Calculated properties

In5GaN6 in Cm, No. 8 was studied in PBE, where its E_form equals -0.12 eV/atom. MnAs (manganese arsenide) in Pnma, No. 62 was studied in LDA, where its volume equals 13.2 Å³ per atom. TiSiO4 in I-4 was studied in rigid-ion Morse (force field), where its B0 equals 109 GPa. NaZnO4 in P2/m, No. 10 (under uniaxial strain of +1.5% in the [010] direction) was studied in LDA, where its calculated band gap Eg equals 0.00 eV. Within SevenNet-0 (machine-learned potential), rocksalt germanium selenide is found to have an isotropic shear modulus μ (Hill approximation) of 39.26 GPa, an E_VRH of 97.50 GPa, a c11 of 180.9 GPa, a c12 of 3.89 GPa, a c44 of 21.16 GPa and a Hill-averaged Poisson ratio of 0.242. Within TPSS, HfSi7C8 in Pm, No. 6 is found to have an electron effective mass of 0.59 m_0. Within PBE, beta-silver tetraiodomercurate (-1.2% biaxial strain parallel to (001)) is found to have a volume of 39.9 Å³ per atom. As measured, unstrained Ag2HgI4 (I-4) has a volume of 36.01 Å³/atom (diffraction). ordered Cd0.5Zn0.5Te in P3m1, No. 156 was studied in PBEsol, where its crystallographic density Dx equals 5.785 g/cm^3, its avg. NN distance rNN equals 2.693 Å, its lattice parameter a equals 4.430 Å, its lattice parameter c equals 14.62 Å and its mean bond length between the Te site and its 4 nearest neighbours equals 2.725 Å. Within PBEsol, Ga2SbBN4 in P-6m2, No. 187 is found to have a calculated band gap Eg of 0.00 eV. Ga2Al2N3As in P3m1, No. 156 (+2.4% shear, axes [0001] and [1-100]) was studied in PBE, where its ΔE vs. the undeformed cell equals 1.325 meV per atom and its shear stress τ equals 1.270 GPa. ordered ZnSe0.2Te0.8 in Imm2, No. 44 was studied in r²SCAN, where its E_form equals -0.61 eV/atom. Within r²SCAN, SrSnP in P4/nmm, No. 129 is found to have a lattice parameter a of 4.381 Å, a lattice parameter c of 8.981 Å, a crystallographic density Dx of 4.573 g/cm^3 and an avg. NN distance rNN of 2.660 Å. Experiment gives it a = 4.345, c = 8.942 Å (NbCrN type). Ta2W2Se5Te3 in P3m1, No. 156 was studied in PBEsol, where its D(E) averaged from about 0.4 eV below to about 0.4 eV above EF equals 0.391 states/eV per atom. La3TiAl2O9 in P4/mmm, No. 123 was studied in PBEsol, where its net magnetization equals 0.05 Bohr magnetons per atom. Within MACE-MPA-0 (machine-learned potential), Y2TaAsO8 in Cm, No. 8 is found to have a frequency of the lowest Γ-point optical mode (negative values denote imaginary frequencies) of 91.71 cm-1. Within PBE, CoPtGeSi in P21, No. 4 (under uniaxial strain of -1.2% in the [100] direction) is found to have a longest center-to-vertex distance in the Pt coordination polyhedron of 2.962 Å and a mean strain normal to the load axis of 0.534 %. FeCoPtNi in Pmmm, No. 47 (+1.6% biaxial strain parallel to (001)) was studied in PW91, where its D(E) averaged from about 0.2 eV below to about 0.2 eV above EF equals 0.735 states/eV per atom, its average band velocity magnitude at EF equals 3.304 10⁵ m/s, its spin polarisation in the vicinity of the Fermi level equals -52.40 %, its largest local spin magnetic moment μ_spin equals 2.950 Bohr magnetons, its ΔE vs. the undeformed cell equals 6.515 meV per atom and its mean in-plane normal stress in the tension-positive convention equals 4.440 GPa. CoNi2Cu2 in R-3m, No. 166 was studied in PET-OMat-S (machine-learned potential), where its c44 equals 60.39 GPa. A sheet of NbSSe (+1.5% biaxial strain in its plane) was studied in r²SCAN, where its D(E) averaged from about 0.2 eV below to about 0.2 eV above EF equals 0.918 states/eV per atom. Within r²SCAN, ordered Zr0.25Ti0.75O2 in P2, No. 3 (under uniaxial strain of +1.6% in the [001] direction) is found to have a longest center-to-vertex distance in the O coordination polyhedron of 2.195 Å and a mean strain normal to the load axis of -0.486 %. Within MACE-MPA-0 (machine-learned potential), BaSrZr2O6 in Fm-3m, No. 225 (external pressure of 7.5 GPa) is found to have a volume of 14.4 Å³ per atom. Within PW91, fcc cobalt (under uniaxial strain of +1% in the [111] direction) is found to have a net magnetization of 1.66 Bohr magnetons per atom. In experiments on unstrained Co (fcc, Fm-3m), the saturation moment per atom is 1.7 μB (bulk phase value). Se in Pmma (-3% biaxial strain in the (001) plane) was studied in PBE+D3(BJ) (remark: doubtful), where its ΔE vs. the undeformed cell equals 12.61 meV per atom. Within PBEsol, InScAl2N4 in P3m1, No. 156 is found to have a harmonic mean of the directional hole effective masses of 0.799 m_0.